| Crystal | Space group | Case | Theory | Calculated minimum direct band gap [eV] | lab value |
|---|---|---|---|---|---|
| ordered CuCl0.75Br0.25 | P3m1 | [1-100] axis strained uniaxially by +1.2% | GGA-PBEsol | 0.513 | - |
| InGa2Al3N6 | P3m1 | [0001] axis strained uniaxially by -3% | PBE0@PBE | 3.311 | - |
| MgGeN2 | P3m1 | under 4 GPa | GW (G0W0 from PBE) | 1.538 | MgGeN2 (Pna21): band gap 4.28 eV (film, optical transmittance) |
| Pb2TiSnO6 | Pmm2 | - | GGA-PBE | 1.945 | - |